Task: estimate the PET-OMAD-S (machine-learned potential) result for orthorhombic indium tantalate (InTaO4) (space group #63) ((001) plane strained biaxially by -2.4%).
Answer: atomic volume 14 Å^3/atom
When unstrained InTaO4 (P2/c) is measured, the volume is 11.98 Å³/atom (diffraction).

Q: What does r2SCAN meta-GGA give for tetragonal americium dioxide (AmO2) (space group #141)?
A: The atomic volume is 17 Å^3/atom.
In experiments on AmO2 (Fm-3m), the volume is 12.95 Å³/atom (diffraction).

Q: What does r2SCAN meta-GGA give for orthorhombic ZrV2C2 (space group #71)?
A: The atomic volume is 12 Å^3/atom.

Q: What does r2SCAN meta-GGA give for rhombohedral Sc3GaAl3N7 (space group #160) (+2% strain applied along the [1-100] axis)?
A: The atomic volume is 10 Å^3/atom.

Task: estimate the PET-MAD-S 1.6 (machine-learned potential) result for monoclinic InSbF6 (space group #12).
Answer: atomic volume 17 Å^3/atom

Q: What does r2SCAN meta-GGA give for monoclinic Sc6AlGaN8 (space group #5)?
A: The atomic volume is 11 Å^3/atom.

Q: What does rVV10 give for triclinic C6H8Al2O4 (space group #2) (-1% strain applied along the [001] axis)?
A: The atomic volume is 10 Å^3/atom.

Task: estimate the rigid-ion Morse (force field) result for cubic SrSnO3 (space group Pm-3m) (-1.5% biaxial strain in the (111) plane).
Answer: atomic volume 13 Å^3/atom
In experiments on unstrained SrSnO3 (Pnma), the volume is 13.13 Å³/atom (diffraction).